At the DFT-r2SCAN level, Ti5MoC6 [C2/m] shows a ρ of 5.57 g/cm³, an E$_{compound}$ − E$_{competing}$ phases of 18 meV per atom, a cohesive energy (E$_{coh}$) of 7.08 eV atom⁻¹ and an electronic density of states at the Fermi level N(E$_{F}$) of 0.31 per eV per atom. At the r2SCAN+rVV10 level, PdP2S4 [P21/c] (no spin) shows a theoretical E$_{g}$ of 0.84 eV. At the DFT-r2SCAN level, tulameenite (FePt$_{2}$Cu) shows a shear elastic modulus of 87 GPa and a Young's modulus (Y) of 231 GPa. At the DFT-r2SCAN level, Cu1 Hf1 O5 V1 [P1] shows a heat of formation of -2.58 eV atom⁻¹. At the r2SCAN+U+rVV10 level, Sn2VO6 [C2/m] (remark: the magnetic order is undecided) shows a maximum local magnetic moment of 0.89 μ_B, a μ$_{0M}$ of 0.11 T and a FM stabilisation energy against the most favourable competing order of 0.0 meV per magnetic atom. According to DFT-r2SCAN, O1 Sn1 Sr1 [P4/nmm] has a cell volume per atom of 21.1 Å^3/atom. According to DFT-r2SCAN, Ti3Ag2Ge3 [C2/m] has a heat of formation of -0.43 eV atom⁻¹. At the DFT-r2SCAN level, Zn2O [Cmc21] shows a heat of formation of -1.06 eV atom⁻¹. According to r2SCAN+rVV10, HfSe [P63/mmc] has a theoretical E$_{g}$ of 0.00 eV. According to DFT-PBEsol, Fe2 Si2 Sr1 [I4/mmm] has a bulk modulus K of 80 GPa. At the DFT-r2SCAN level, NbO2 [C2/m] shows a heat of formation of -2.74 eV atom⁻¹. When NbO2 (I41/a) is measured, the formation enthalpy is -796 kJ/mol (298 K, thermochemical tables). According to DFT-r2SCAN, Mn2IrAl [Pnma] has a maximum local magnetic moment of 3.60 μ_B, a μ$_{0M}$ of 0.02 T, an absolute value of the spin polarization at E$_{F}$ of 15 % and a FM stabilisation energy against the most favourable competing order of -169 meV per magnetic atom. According to DFT-r2SCAN, Fe2 Rh3 Sn3 Ti3 [Imm2] has a bulk modulus K of 154 GPa. According to DFT-r2SCAN, Co2 Ga1 Sm6 [Immm] (remark: 4f moments left out) has a net spin moment of 0.00 μ_B/atom. According to r2SCANh, Cr1 Nb2 O6 [P4$_{2}$/mnm] has a theoretical E$_{g}$^dir of 1.04 eV and a ρ of 5.57 g/cm³. At the DFT-HSE06 level, N6 Th2 Ti1 W1 [R3] shows a HSE06 bulk modulus of 193 GPa, a shear modulus calculated with the HSE06 hybrid functional of 75 GPa and an E (HSE06) of 199 GPa. According to DFT-r2SCAN, Hf1 N2 Sn1 [R-3m] has a net spin moment of 0.00 μ_B/atom. According to DFT-r2SCAN, Ba1 Ga2 O6 Ti1 [P1] has a cell volume per atom of 14.5 Å^3/atom. At the DFT-r2SCAN level, N4 Si1 Zr2 [Cmce] shows a theoretical E$_{g}$^dir of 2.22 eV. According to DFT-r2SCAN, O5 Sr3 Ta1 [P3] has a cell volume per atom of 15.9 Å^3/atom. According to DFT-r2SCAN, Ca5 P4 V1 [C2/m] has a ρ of 2.51 g/cm³, an E$_{compound}$ − E$_{competing}$ phases of 59 meV per atom, a cohesive energy (E$_{coh}$) of 4.07 eV atom⁻¹ and an electronic density of states at the Fermi level N(E$_{F}$) of 0.15 per eV per atom. According to the RPA on formation and cohesion (on r2SCAN's orbitals), Hf1 Mg1 O6 Sc1 Ti1 [R3] has an E$_{coh}$ (RPA) of 6.52 eV atom⁻¹. At the r2SCAN+rVV10 level, YBiSnO6 [P42nm] shows a heat of formation of -2.10 eV atom⁻¹. At the r2SCAN+rVV10 level, B1 CaTe shows a ρ of 4.35 g/cm³, an E$_{compound}$ − E$_{competing}$ phases of -998 meV per atom and a cohesive energy (E$_{coh}$) of 4.29 eV atom⁻¹. In experiments on it, the density is 4.33 g/cm³ (B1) and the cohesive energy is 3.43 eV per atom (heats of formation). At the DFT-r2SCAN level, NaYIrH6 [F-43m] shows a shear elastic modulus of 35 GPa and a Young's modulus (Y) of 89 GPa. According to DFT-r2SCAN, F6 Rb1 Ru2 [R-3m] has a heat of formation of -2.03 eV atom⁻¹. According to r2SCAN+U, O2 Pd1 Ti1 [P2$_{1}$/m] (remark: the magnetic order is undecided) has a μ$_{0M}$ of 0.05 T, an absolute value of the spin polarization at E$_{F}$ of 50 % and a FM stabilisation energy against the most favourable competing order of 0.0 meV per magnetic atom. According to DFT-HSE06, BaIrO5 [P-1] has a theoretical E$_{g}$ of 1.40 eV. At the DFT-r2SCAN level, Y2MgCo5Ni4 [R3m] shows a heat of formation of -0.18 eV atom⁻¹. At the DFT-r2SCAN level, CeSm2Ru2 [C2/c] shows a cell volume per atom of 23.4 Å^3/atom. At the DFT-r2SCAN level, Ba1 Bi1 Cu1 F7 [P2$_{1}$/c] shows a heat of formation of -2.87 eV atom⁻¹. According to DFT-r2SCAN, ZrB8 [P-3m1] has a ρ of 3.74 g/cm³, an E$_{compound}$ − E$_{competing}$ phases of 187 meV per atom, a cohesive energy (E$_{coh}$) of 6.30 eV atom⁻¹ and an electronic density of states at the Fermi level N(E$_{F}$) of 0.14 per eV per atom.